Computed values

K2NaTlAs2 (Ibam) | HSEsol | volume 29.3 Å³/atom
CrFe3AgSe5 (Cm) | r²SCAN | volume 22.0 Å³/atom
AlNaF4 (Cmcm) | r²SCAN | volume 11.8 Å³/atom; vs measured: volume 11.86 Å³/atom (293 K, diffraction)
AlSeCl7 (P3) | HSE | calculated band gap 3.43 eV
BaZnSbH (P4/nmm) | GGA-PBE | net magnetic moment 0.00 μB/atom
In3Hg2K3O8 (P-1) | r²SCAN | volume 15.7 Å³/atom
VCu2FrS4 (Ama2) | r2SCAN+rVV10 | formation energy -0.98 eV/atom
β-FeSe (P4/nmm) | r2SCAN+rVV10 | largest atomic moment 3.05 μB | magnetisation 0.00 T | lead of parallel spins over the best other order -354.3 meV per magnetic atom
Ge4As2Te7 (R-3m) | r2SCAN+rVV10 | net magnetic moment 0.00 μB/atom
Sb2O5 (Cc) | GGA-PBEsol | net magnetic moment 0.00 μB/atom
GaCuMg (Amm2) | r²SCAN | density 5.63 g/cm³ | energy above competing phases 33 meV/atom | cohesive energy 2.99 eV/atom | states at Fermi level 0.26 per eV per atom
TaTl3S4 (I-42d) | r²SCAN | density 6.33 g/cm³ | energy above competing phases 10 meV/atom | cohesive energy 4.06 eV/atom
H3SBr (R3m) | rev-vdW-DF2 | formation energy -0.21 eV/atom
Ir2Er6BaPo2 (Imm2) | r²SCAN | volume 28.5 Å³/atom
K3Ta3O12B2 (P-62m) | r²SCAN | volume 13.1 Å³/atom; vs measured: volume 13.02 Å³/atom (diffraction)
Ga4Ti2Lu (I4/mmm) | r²SCAN | formation energy -0.58 eV/atom